cubic MnRu2Sb in No. 225 by DFT-r2SCAN → density of states within about 0.2 eV of the Fermi level 0.598 states/eV per atom, mean Fermi velocity 3.315 10⁵ m/s, spin polarisation near the Fermi level 88.70 %, largest spin moment on one atom 3.834 μB; vs experiment: ordered moment 4.4 μB (for Mn, neutron diffraction)
9R-BaSiO3 by rigid-ion Morse (force field) → volume 12.3 Å³/atom